First-principles data

| Compound | Space group | Case | lab value | Method | Remark | Result |
|---|---|---|---|---|---|---|
| FePdPt2 intermetallic | P4/mmm | same cell size and shape as FePdNi2 | - | revTPSS | - | density of states N(E) averaged over approximately E_F ± 0.2 eV 0.989 states/eV per atom; DOS spin polarization near E_F -37.02 %; largest single-site spin moment (m_max) 2.907 μ_B |
| Ag6O2ClI | P4/mmm | - | - | PBE | doubtful | density of states N(E) averaged over approximately E_F ± 0.2 eV 0.098 states/eV per atom |
| niobium carbide | Fm-3m | same cell size and shape as VC | - | SCAN | - | density of states N(E) averaged over approximately E_F ± 0.2 eV 0.276 states/eV per atom; average v_F 10.04 10⁵ m/s |
| ordered Cd0.5Hg0.5O | P4/mmm | - | - | LDA (VWN) | - | density of states N(E) averaged over approximately E_F ± 0.2 eV 0.171 states/eV per atom; average v_F 3.678 10⁵ m/s |
| C1b NiMnSb | - | uniaxial [001] strain of +2.4%, laterally clamped | unstrained NiMnSb (F-43m): ordered moment 3.85 μB (for Mn, XMCD sum rules) | PBE | - | density of states N(E) averaged over approximately E_F ± 0.2 eV 0.268 states/eV per atom; average v_F 7.556 10⁵ m/s; DOS spin polarization near E_F 88.61 %; largest single-site spin moment (m_max) 3.714 μ_B; strain energy 4.649 meV/atom; σ (uniaxial, tension positive) 3.639 GPa |
| Cr2PBr2I | Pmm2 | - | - | LDA | - | density of states N(E) averaged over approximately E_F ± 0.2 eV 0.309 states/eV per atom; DOS spin polarization near E_F 99.99 %; largest single-site spin moment (m_max) 3.587 μ_B |
| TiMo2CN2 | P-3m1 | same cell size and shape as TiNb2CN2 | - | PBEsol | - | density of states N(E) averaged over approximately E_F ± 0.2 eV 0.541 states/eV per atom; Drude plasma energy ħω_p averaged over directions 5.722 eV; unscreened plasma energy in the basal plane 6.347 eV; c-axis unscreened plasma energy 4.204 eV; ρ_0λ averaged over transport directions 8.021 10⁻¹⁶ Ω m²; (ρλ)_ab 6.527 10⁻¹⁶ Ω m² |
| palladium nickel germanide (PdNiGe2) | Pmc2_1 | -4.5% (001) biaxial strain, out-of-plane dimension fixed | - | r2SCAN | - | density of states N(E) averaged over approximately E_F ± 0.2 eV 0.266 states/eV per atom; strain energy 65.67 meV/atom; ⟨σ_∥⟩ (tension positive) -17.46 GPa |
| ordered Si0.5Sn0.5 | P6_3/mmc | - | - | PBEsol | - | density of states N(E) averaged over approximately E_F ± 0.2 eV 0.522 states/eV per atom; average v_F 10.55 10⁵ m/s; G_H 24.74 GPa; VRH-averaged elastic modulus E 66.40 GPa; ΔE (vs. Pmm2 phase) 171.4 meV/atom; Voigt-Reuss-Hill Poisson ratio ν_VRH 0.342 |
| Sn4C3Ge | P3m1 | - | - | revPBE | - | density of states N(E) averaged over approximately E_F ± 0.2 eV 0.232 states/eV per atom |
| hafnium zirconium niobium sulfide (HfZrNbS6) | P3m1 | - | - | LDA | - | density of states N(E) averaged over approximately E_F ± 0.2 eV 0.303 states/eV per atom |
| lanthanum iron aluminum oxide (La2FeAlO6) | P4/mmm | - | - | PBEsol | - | density of states N(E) averaged over approximately E_F ± 0.2 eV 0.264 states/eV per atom; DOS spin polarization near E_F -55.77 % |
| Lu4IrAuAg2 intermetallic | R-3m | - | - | PBE+SOC | - | density of states N(E) averaged over approximately E_F ± 0.2 eV 0.557 states/eV per atom |
| hexagonal Fe3Sn | - | spin-paired calculation | - | PBE | - | density of states N(E) averaged over approximately E_F ± 0.2 eV 3.093 states/eV per atom; total energy with respect to the ferromagnetically initialised solution 464.3 meV per Fe atom |
| L12 PdCu3 | Pm-3m | -2% biaxial strain in the (001) plane | - | WC+SOC | - | density of states N(E) averaged over approximately E_F ± 0.2 eV 0.367 states/eV per atom |
| dhcp silver | - | +1.5% [1-100] uniaxial strain | - | SCC-DFTB (tight binding) | - | density of states N(E) averaged over approximately E_F ± 0.2 eV 0.346 states/eV per atom; average v_F 11.30 10⁵ m/s; strain energy 0.839 meV/atom; σ (uniaxial, tension positive) 0.859 GPa |
| nickel vanadium sulfide (NiV2S4) | C2/m | +1.12% shear, axes [100] and [010] | - | PBE | - | density of states N(E) averaged over approximately E_F ± 0.2 eV 0.784 states/eV per atom; strain energy 0.239 meV/atom; shearing stress 0.467 GPa |
| BaSrRu2O6 | P4/mmm | -0.5% biaxial strain in the (100) plane | - | PBEsol | doubtful | density of states N(E) averaged over approximately E_F ± 0.2 eV 0.527 states/eV per atom; largest single-site spin moment (m_max) 1.137 μ_B |
| copper(II) bromide | C2/m | +1.6% (001) biaxial strain, out-of-plane dimension fixed | - | GFN1-xTB (tight binding) | doubtful: it relaxed to a cell whose proportions differ from the given one's by over 8% | density of states N(E) averaged over approximately E_F ± 0.2 eV 1.144 states/eV per atom; average v_F 1.694 10⁵ m/s; strain energy 4.233 meV/atom; ⟨σ_∥⟩ (tension positive) 1.373 GPa |
| Au3In3N2Bi2 | P4mm | - | - | PBEsol | - | density of states N(E) averaged over approximately E_F ± 0.2 eV 0.428 states/eV per atom |
| FeRh2Pd | P4mm | on the lattice of FeCo2Pd | - | PBEsol | - | density of states N(E) averaged over approximately E_F ± 0.2 eV 1.247 states/eV per atom; average v_F 3.148 10⁵ m/s; DOS spin polarization near E_F -4.75 %; largest single-site spin moment (m_max) 2.522 μ_B |
| TiW intermetallic | Cmmm | - | - | PBEsol | - | density of states N(E) averaged over approximately E_F ± 0.2 eV 1.349 states/eV per atom; average v_F 4.147 10⁵ m/s |
| PdAg2Sn | Fm-3m | - | - | revTPSS | - | density of states N(E) averaged over approximately E_F ± 0.2 eV 0.342 states/eV per atom; average v_F 9.588 10⁵ m/s |
| 1T-titanium diselenide | - | - | C11 120 GPa (trigonal, single crystal, inelastic neutron scattering), C12 42 GPa (trigonal, single crystal, inelastic neutron scattering) | PBE+D3(BJ) | - | density of states N(E) averaged over approximately E_F ± 0.2 eV 0.315 states/eV per atom; average v_F 4.198 10⁵ m/s; G_H 31.20 GPa; VRH-averaged elastic modulus E 75.82 GPa; elastic stiffness constant C11 117.6 GPa; elastic stiffness constant C12 25.62 GPa |